Q: What does DFT-PBEsol give for a Ga_Si center in ZrCo2Si2 in I4/mmm (1 of 10 replaced)?
A: The density of electronic states g(E) within roughly 0.4 eV on either side of the Fermi level is 0.583 states/eV per atom.

Q: What does DFT-PBEsol give for the (110) surface of V3GeN in Cmcm (5.7 Å thick)?
A: The γ_surf is 2.54 J m⁻².

Q: What does PBE+D3(BJ) give for a neutral S_Hf center (next to 6 Se) in Hf2SSe3 in P3m1 (supercell of 24 atoms)?
A: The mean outward displacement of first-shell atoms from the defect site is -0.105 angstrom and the maximum displacement of a host atom from its unrelaxed position is 0.111 angstrom.

Q: What does rev-vdW-DF2 give for the (110) surface of WGeSi in I4mm (4.6 Å thick) (remark: doubtful: it includes the strain energy of another functional's geometry)?
A: The γ_surf is 2.05 J m⁻².

Q: What does RPBE give for InAlAsSb in Pm?
A: The cell volume per atom is 30.4 Å³ per atom.

Task: estimate the PBE+D3(BJ) result for an ultrathin sheet of brucite (MgH2O2) (2-layer).
Answer: electron affinity χ 1.15 eV

Q: What does optB86b-vdW give for a sheet of 1T-VTe2 in P-3m1 (1 layer)?
A: The vacuum work function is 4.70 eV.
Experiment gives VTe2 (P-3m1) a work function of 4.7 eV (film, 1 layer, (001) face, 300 K, synchrotron photoemission).

Q: What does r²SCAN+rVV10 give for a slab cut parallel to the (11-20) plane of FeCo (~9 Å thick, outermost Fe replaced by Ti) (remark: doubtful: the cells may differ in a second way, such as a distortion that only some of them made, so their differences needn't come from the stated change)?
A: The magnetization M is 1.64 Bohr magnetons per atom.